rev-vdW-DF2 run on rhombohedral GeBi2Te4 [#166], isolated sheet, 1 layer thick finished: computed smallest direct gap = 1.096 eV [measured: bulk GeBi2Te4 (R-3m): band gap = 0.18 eV]
hybrid DFT (HSE06) run on monoclinic LaYTa2O8 [#5], zirconium-on-yttrium substitution, 1-in-4 replacement finished: computed widest gap near the Fermi level = 4.542 eV, computed gap between filled and empty levels = 0.914 eV, net spin moment of the cell = 1 μB, largest spin moment on one atom = 0.410 μB
GFN1-xTB (tight binding) run on trigonal NbWS3Se [#156] finished: density of states within about 0.4 eV of the Fermi level = 0.531 states/eV per atom
DFT (PBE) run on tetragonal CsOs2O6 [#141], neutral missing cesium atom, 36 atoms per supercell, pure elements as reference (remark: doubtful: it includes the strain energy of another functional's geometry) finished: formation energy = 3.34 eV
EAM (force field) run on cubic MoCo3 [#221], (111) surface, 4.1 Å thick finished: surface energy = 1.76 J/m²
PBE+D3(BJ) run on rock salt MgS, (110) surface, 9.2 Å thick (remark: doubtful: it includes the strain energy of another functional's geometry) finished: surface energy = 1.40 J/m²
DFT (PBEsol) run on monoclinic Ga2Al2GeO8 [#12] finished: bulk modulus = 168 GPa
DFT (PBE) run on hexagonal Ni2AsBi [#187] finished: volume = 17.5 Å³ per atom
DFT (PBEsol) run on galena (PbS), (110) surface, 10.4 Å thick finished: mean distance to the nearest neighbour = 2.832 Å, distance between the film's outermost nuclei = 8.126 Å, shortest distance between two atoms = 2.801 Å
DFT (r2SCAN) run on PtCuAl4 [I422], neutral Al vacancy, 24-atom cell finished: density of states within about 0.4 eV of the Fermi level = 0.353 states/eV per atom
PET-OMat-S (machine-learned potential) run on tetragonal CsKHCl [#99], bromine-on-chlorine substitution, 1-in-8 replacement finished: substitution energy = 0.47 eV
DFT (PBEsol) run on cubic W [#229] finished: volume = 15.7 Å³ per atom [measured: volume = 15.85 Å³/atom (298 K, diffraction)]
WC run on CuAl2-type Zr2Rh finished: density of states within about 0.2 eV of the Fermi level = 1.370 states/eV per atom
PET-MAD-S 1.6 (machine-learned potential) run on monoclinic Nb3Mo4 [#12] finished: formation energy = -0.08 eV per atom
DFT (PBE) run on tetragonal IrO2 [#136], (100) surface, 6.7 Å thick finished: work function = 6.22 eV
DFT (PBEsol) run on In5GaTe5Se, isolated sheet finished: energy of mixing from In5GaSe6 and In5GaTe6 as such sheets = 12.48 meV/atom